{"formula": "Co1 Si1 V1", "sg": "F-43m", "xc": "PBEsol", "shear modulus (Hill average) [GPa]": 112.3, "Young's modulus (Hill average) [GPa]": 285.9, "elastic constant C11 [GPa]": 348.1, "elastic constant C12 [GPa]": 139.8, "elastic constant C44 [GPa]": 118.2}
{"formula": "Ru2AlO4", "sg": "Fd-3m", "xc": "PET-OMat-S (machine-learned potential)", "shear modulus (Hill average) [GPa]": 31.02, "Young's modulus (Hill average) [GPa]": 88.66, "elastic constant C11 [GPa]": 333.9, "elastic constant C12 [GPa]": 145.8, "elastic constant C44 [GPa]": 11.40, "Poisson's ratio (Hill average)": 0.429}
{"formula": "Ga1 In2 N3", "sg": "P3m1", "xc": "MACE-MPA-0 (machine-learned potential)", "shear modulus (Hill average) [GPa]": 54.44, "Young's modulus (Hill average) [GPa]": 141.9, "elastic constant C11 [GPa]": 202.9, "elastic constant C12 [GPa]": 78.05, "elastic constant C13 [GPa]": 68.99, "elastic constant C33 [GPa]": 246.7}
{"formula": "B8 Mn1 W1", "sg": "P2/m", "xc": "PET-OMat-S (machine-learned potential)", "shear modulus (Hill average) [GPa]": 204.5, "Young's modulus (Hill average) [GPa]": 477.0}
{"formula": "Ge1 Si5 Sn2", "sg": "R3m", "xc": "GFN1-xTB (tight binding)", "shear modulus (Hill average) [GPa]": 28.41, "Young's modulus (Hill average) [GPa]": 75.04}
{"formula": "B2 Ga2 P1 Sb3", "sg": "R3m", "xc": "MACE-MPA-0 (machine-learned potential)", "shear modulus (Hill average) [GPa]": 30.36, "Young's modulus (Hill average) [GPa]": 79.66, "elastic constant C11 [GPa]": 108.4, "elastic constant C12 [GPa]": 40.61, "elastic constant C13 [GPa]": 53.81, "elastic constant C33 [GPa]": 126.9}
{"formula": "Cd1 O1", "sg": "P6_3mc", "xc": "r2SCAN", "shear modulus (Hill average) [GPa]": 15.89, "Young's modulus (Hill average) [GPa]": 45.44, "elastic constant C11 [GPa]": 132.8, "elastic constant C12 [GPa]": 105.7, "elastic constant C13 [GPa]": 89.98, "elastic constant C33 [GPa]": 135.3}
{"formula": "rutile GeO2", "experimental value": "shear modulus 150 GPa (tetragonal), Young's modulus 378 GPa (tetragonal, isotropic average), C11 337.2 GPa (single crystal, ultrasonics), C12 188.2 GPa (single crystal, ultrasonics), C13 187.4 GPa (rutile structure, 298 K), C33 599.4 GPa (single crystal, ultrasonics)", "xc": "MACE-MPA-0 (machine-learned potential)", "shear modulus (Hill average) [GPa]": 129.6, "Young's modulus (Hill average) [GPa]": 320.8, "elastic constant C11 [GPa]": 275.3, "elastic constant C12 [GPa]": 139.3, "elastic constant C13 [GPa]": 146.4, "elastic constant C33 [GPa]": 474.8}
{"formula": "WTiS2Se2", "sg": "P-6m2", "xc": "GFN1-xTB (tight binding)", "shear modulus (Hill average) [GPa]": 20.24, "Young's modulus (Hill average) [GPa]": 53.85, "elastic constant C11 [GPa]": 132.6, "elastic constant C12 [GPa]": 39.62, "elastic constant C13 [GPa]": 21.15, "elastic constant C33 [GPa]": 72.53}
{"formula": "Br1 Cl1 Li2", "sg": "R-3m", "xc": "SevenNet-0 (machine-learned potential)", "shear modulus (Hill average) [GPa]": 15.80, "Young's modulus (Hill average) [GPa]": 39.85, "elastic constant C11 [GPa]": 51.08, "elastic constant C12 [GPa]": 17.42, "elastic constant C13 [GPa]": 14.48, "elastic constant C33 [GPa]": 55.10}
{"formula": "C1 N2 Nb2 Ta1", "sg": "Cm", "xc": "SevenNet-l3i5 (machine-learned potential)", "shear modulus (Hill average) [GPa]": 157.6, "Young's modulus (Hill average) [GPa]": 401.1, "Poisson's ratio (Hill average)": 0.272, "longitudinal speed of sound in a polycrystal [km/s]": 7.094, "transverse speed of sound in a polycrystal [km/s]": 3.967, "elastic Debye temperature [K]": 586.9}
{"formula": "Cd4 S1 Se1 Te2", "sg": "Pm", "xc": "Stillinger-Weber (force field)", "shear modulus (Hill average) [GPa]": 25.26, "Young's modulus (Hill average) [GPa]": 64.50}